Computed values

r²SCAN+D3(BJ) gives tetragonal Hg3S2Se (I-4m2) (remark: doubtful: it includes the strain energy of another functional's geometry) an energy of formation of -0.28 eV/atom.
PET-OMat-S (machine-learned potential) predicts that trigonal ScLuAl2O6 (P-3m1) (external pressure of 5 GPa) has a volume of 10.7 Å³/atom.
PBE predicts that a nanosheet of SnSeTe (remark: doubtful) has a work function of 5.34 eV.
PBE+U gives hexagonal MnHgO2 (P63/mmc) a net moment of 0.86 μB/atom.
r²SCAN+D3(BJ) gives trigonal SnW2MoS8 (P3m1) (uniaxial strain ε = -2% along [11-20]) an energy relative to the unstrained cell of 5.149 meV/atom and a uniaxial stress, positive in tension of -4.342 GPa.
PET-MAD-S 1.6 (machine-learned potential) gives rock-salt TiN a volume of 9.5 Å³/atom. Measurements on TiN (Fm-3m) find a volume of 9.51 Å³/atom (diffraction).
PBEsol predicts that monoclinic Sc5InN6 (C2/m) (+3% biaxial strain in (001), no Poisson relaxation) (remark: doubtful) has an energy relative to the unstrained cell of 28.79 meV/atom.
PBEsol predicts that trigonal LaBiAl2O6 (P-3m1) has a hole mass (harmonic mean over directions) of 1.924 m_e.
r²SCAN+rVV10 gives hexagonal WMoSe2Te2 (P-6m2) (under biaxial strain of +1.2% in the (0001) plane) (remark: doubtful: it includes the strain energy of another functional's geometry) an energy relative to the unstrained cell of -3.962 meV/atom.
PBEsol gives cubic SrTiO3 (Pm-3m) (relaxed from Pmmm) an energy relative to the Pm-3m structure of -0.04 meV/atom, a Poisson's ratio (Hill average) of 0.238, a longitudinal speed of sound in a polycrystal of 8.140 km/s, a transverse speed of sound in a polycrystal of 4.773 km/s and an elastic Debye temperature of 691.4 K. Measurements on it find a Poisson's ratio of 0.226 (perovskite, cubic, 298 K, Hill average of single-crystal constants, ultrasonic pulse), a longitudinal speed of sound of 8.03 km/s (perovskite structure, polycrystal), a transverse speed of sound of 4.778 km/s (perovskite, 298 K, Hill average of single-crystal elastic constants, ultrasonic pulse) and a Debye temperature of 515 K (from heat capacity below 9 K, on a single crystal).
r²SCAN gives tetragonal LiZnH2 (P4/mmm) (using the AgZnH2 cell parameters) a density of states within about 0.2 eV of the Fermi level of 0.194 states/eV per atom and a mean Fermi velocity of 9.376 10⁵ m/s.
PBEsol gives orthorhombic YAgSTe (Pmm2) (under biaxial strain of -1% in the (001) plane) an energy relative to the unstrained cell of 1.658 meV/atom and a mean in-plane stress, positive in tension of -0.975 GPa.